First-principles data

When Mo8 S15 Tc1 (space group P3m1) is calculated with r²SCAN+rVV10, the largest site-resolved magnetic moment is 2.67 μB, the J$_s$ is 0.00 T and the lowest energy among non-FM spin configurations, referenced to FM is -24 meV per magnetic atom. We ran r²SCAN on Mg2Cr8Ir4Pd9Ag (space group Pm) and found that its largest site-resolved magnetic moment is 3.12 μB, its J$_s$ is 0.00 T, its abs(P(E$_F$)) is 0.00 % and its lowest energy among non-FM spin configurations, referenced to FM is -264 meV per magnetic atom. We ran r²SCAN on BaNi2(AsO4)2 (space group R-3) and found that its largest site-resolved magnetic moment is 1.66 μB, its J$_s$ is 0.00 T and its lowest energy among non-FM spin configurations, referenced to FM is -7 meV per magnetic atom. Measurements on it find an ordered moment of 2 μB (for Ni, 4.2 K, neutron diffraction). When Fe1 Mn2 Nb2 Si1 (space group C2/m) is calculated with r²SCAN, the largest site-resolved magnetic moment is 2.26 μB, the J$_s$ is 0.00 T, the abs(P(E$_F$)) is 0.00 % and the lowest energy among non-FM spin configurations, referenced to FM is -40 meV per magnetic atom.